Calculated properties

LDA (VWN) predicts that monoclinic Au₃Hg₂ (C2/m) has a calculated band-gap energy of 0.00 eV. B3LYP gives rhombohedral GaAl₃P₃As (R3m) (+2.4% uniaxial strain along [0001]) a calculated band-gap energy of 2.55 eV. DFT-PBE gives rhombohedral V₂CO (R3̄m) (+2% biaxial strain in the (0001) plane) a calculated band-gap energy of 0.00 eV. PW91 predicts that ScF3 (Pm-3m) has a calculated band-gap energy of 6.10 eV. PBE0@PBE predicts that orthorhombic ZnSiO₃ (Ibam) (-2% biaxial strain in the (100) plane) has a calculated band-gap energy of 6.38 eV. DFT-PBEsol gives tetragonal RuCoPd₂Si₈ (P4mm) (+3% biaxial strain in the (001) plane, other dimensions held) a calculated band-gap energy of 0.00 eV. DFT-PBEsol gives hexagonal HfSiC₂ (P6₃mc) (on the lattice of VSiC2) a calculated band-gap energy of 0.17 eV. DFT-r2SCAN predicts that monoclinic MnNbSi₂ (P2₁) (+1.6% uniaxial strain along [010]) has a calculated band-gap energy of 0.00 eV. HSE06@PBE predicts that rhombohedral MoSTe (R3m) (at 1 GPa) has a calculated band-gap energy of 0.66 eV. DFT-r2SCAN gives tetragonal SiS₂ (P4₂/nmc) a calculated band-gap energy of 1.93 eV. DFT-r2SCAN gives trigonal ScAu₂NiO₄ (P3̄m1) (remark: not the ground state) a calculated band-gap energy of 0.00 eV. DFT-HSE06 gives triclinic ordered Zr₀.₂₅Ti₀.₇₅O₂ (P1) a calculated band-gap energy of 3.81 eV. DFT-r2SCAN predicts that LaCo2C2 (I4/mmm) has a calculated band-gap energy of 0.00 eV. DFT-r2SCAN predicts that trigonal Zn₆SeS₂Te₃ (P31m) (+0.8% biaxial strain in the (0001) plane) has a calculated band-gap energy of 0.87 eV. optB88-vdW gives Ba2TaTiO6 (P4/mmm) a calculated band-gap energy of 0.00 eV. DFT-PBE predicts that Ba3Zr2O7 (I4/mmm) (on the lattice of Sr3Zr2O7) has a calculated band-gap energy of 3.15 eV. DFT-PBE predicts that trigonal YSc₃Al₂N₆ (P3m1) (P3m1 order with 17% unlike pairs) has a calculated band-gap energy of 0.26 eV. DFT-PBEsol predicts that a two-dimensional structure of ZrMo₂S₆ has a calculated band-gap energy of 0.00 eV. vdW-DF-cx gives SnSSe (P-3m1) (-2.4% biaxial strain in the (0001) plane, other dimensions held) a calculated band-gap energy of 0.59 eV. In experiments on SnSSe (alloy, P-3m1), the band gap is 1.59 eV (nanostructure, diffuse reflectance). DFT-PBEsol predicts that orthorhombic C (Cmcm) has a calculated band-gap energy of 2.81 eV. Measurements on C (diamond II, Fd-3m) find a band gap of 5.47 eV. DFT-PBEsol predicts that SnGeSi4N8 (Pm) has a calculated band-gap energy of 2.57 eV. HSE06@PBE predicts that monoclinic GeSi₂N₄ (Pm) has a calculated band-gap energy of 4.86 eV. revPBE gives cubic LaPbAlTiO₆ (F4̄3m) (+2% uniaxial strain along [001]) a calculated band-gap energy of 2.49 eV. DFT-PBEsol gives orthorhombic B₄NP₂As (Amm2) (at 12 GPa) a calculated band-gap energy of 0.00 eV. optB88-vdW gives cubic ZrRu₃C (Pm3̄m) (+3% shear strain between [001] and [110]) a calculated band-gap energy of 0.00 eV. DFT (LDA) gives hexagonal K₂Hg₂PSb (P6̄m2) a calculated band-gap energy of 0.00 eV. PBE0 predicts that Ga2B2N3As (Pmm2) has a calculated band-gap energy of 2.39 eV. DFT (LDA) predicts that hexagonal Ba₂AgAuP₂ (P6̄m2) has a calculated band-gap energy of 0.00 eV. DFT-r2SCAN predicts that NbNF (Pmn21) has a calculated band-gap energy of 0.00 eV. PBE+D3(BJ) gives orthorhombic W₃MoSe₆Te₂ (Pmm2) (-1% uniaxial strain along [001]) a calculated band-gap energy of 0.73 eV. DFT-HSE06 predicts that Ge4S7Se (P3m1) (remark: doubtful: the step to a band edge, which was taken from another method's bands, may not hold here) has a calculated band-gap energy of 0.29 eV. DFT (LDA) predicts that NiAgIn2 (C2/m) has a calculated band-gap energy of 0.00 eV.